Simulation summary

trigonal ScAgSe2 in No. 156 by LDA → hole mass (harmonic mean over directions) 0.292 m_e
hexagonal BiCuO2 in No. 194 by HSE06 → formation energy -0.8 eV/atom
monoclinic Hg2SnGeAs2P2 in No. 5 by vdW-DF-cx (remark: doubtful: it includes the strain energy of another functional's geometry) → formation energy 0.1 eV/atom
rhombohedral BaAg4As2 in No. 166 by HSE06 (remark: without LO-TO splitting) → highest zone-center phonon frequency 159 cm-1
orthorhombic Zr2TiCo6Ge3 in No. 71 by r2SCAN → formation energy -0.5 eV/atom
monoclinic Zn6S3Te2Se in No. 5 by PBEsol (remark: doubtful) → static dielectric constant 11
tetragonal Cs3KPt2H4 in No. 115 by LDA → formation energy -0.4 eV/atom
cubic MoGe in No. 198 by HISS → lowest optical phonon at the zone centre (negative if imaginary) 85.39 cm⁻¹
orthorhombic lanthanum tantalate, -3% biaxial strain in the (100) plane by HSE06 → lowest optical phonon at the zone centre (negative if imaginary) 17.22 cm⁻¹
monoclinic Cu3AlGa2O6 in No. 12 by MACE-MPA-0 (machine-learned potential) → bulk modulus 142 GPa
orthorhombic Ca2CdTe2S in No. 71 by SevenNet-0 (machine-learned potential) → bulk modulus 42 GPa
tetragonal W2IrRu in No. 139 by PBEsol → lowest optical phonon at the zone centre (negative if imaginary) 130.5 cm⁻¹
ZrRu6P4 in P-6m2 by PBEsol → density of states within about 0.4 eV of the Fermi level 0.379 states/eV per atom, shear modulus (Hill average) 111.3 GPa, Young's modulus (Hill average) 294.1 GPa, elastic constant C11 453.8 GPa, elastic constant C12 186.5 GPa, elastic constant C13 193.8 GPa
tetragonal ScKTe2 in No. 113 by r2SCAN → hole mass (harmonic mean over directions) 0.500 m_e
monoclinic zirconium triselenide in No. 11, +1.5% biaxial strain in the (001) plane by HSE06+D3(BJ) → volume 23 Å³/atom; vs observed: unstrained ZrSe3 (P21/m): volume 23.74 Å³/atom (diffraction)
cubic NiCu4Sn in No. 216 by r2SCAN (remark: without LO-TO splitting) → highest zone-center phonon frequency 365 cm-1
tetragonal NaAg4Br5 in No. 139, +1.6% biaxial strain in the (001) plane by GFN1-xTB (tight binding) → volume 25 Å³/atom
BaSrNi2Si2 in P4mm by HSE06 → lowest optical phonon at the zone centre (negative if imaginary) 68.64 cm⁻¹
rhombohedral arsenic selenide in No. 166 by HSE06+D3 → computed smallest direct gap 0.906 eV; vs observed: As2Se3 (phase not stated): smallest direct gap 2.2 eV (single crystal, optical absorption and photoconduction)
WC-type NbN in P-6m2 by PBEsol → density of states within about 0.2 eV of the Fermi level 0.125 states/eV per atom
tetragonal GaAl2Sb3 in No. 119, at 1.5 GPa by sX-LDA → computed band gap 1.2 eV
monoclinic Ga3Al2N4Sb in No. 8 by r2SCAN+SOC (remark: doubtful: it includes the strain energy of another functional's geometry) → formation energy -0.6 eV/atom
B19 TiAu in Pmma, +1.5% biaxial strain in the (001) plane by r2SCAN (remark: doubtful: the average over energy may be far from the value at the Fermi level itself, and can even change the other way) → density of states within about 0.2 eV of the Fermi level 0.753 states/eV per atom
tetragonal ScPdGa5 in No. 123 by r2SCAN → phonon-limited resistivity at 300 K 16 μΩ cm